- S2 Te3 Zn5 (space group R3m, No. 160), -0.75% [1-100] uniaxial strain: PET-OMAD-S (machine-learned potential) energy relative to the unstrained structure 0.289 meV per atom, uniaxial stress σ (positive in tension) -0.517 GPa
- gamma-platinum dibismuthide, under biaxial strain of -1.5% in the (0001) plane: PET-OMat-S (machine-learned potential) atomic volume 27 Å³/atom [experimental value: unstrained PtBi2 (Pa-3): volume 25.08 Å³/atom (diffraction)]
- SnS2 (tin disulfide) (space group P6_3/mmc, No. 194): DFT-r2SCAN (remark: doubtful: it includes the strain energy of another functional's geometry) ΔE (vs. P63mc phase) 322.9 meV per atom
- Nb1 Ru2 Ta1 (space group P4/mmm, No. 123): DFT-PBEsol unit cell dimension a 3.031 angstrom, cell length c 6.771 angstrom, density 12.71 g cm⁻³, mean NN distance 2.698 angstrom, shortest Ru–X distance (X in the first shell) 2.663 angstrom, longest Ru bond length in the first coordination shell 3.161 angstrom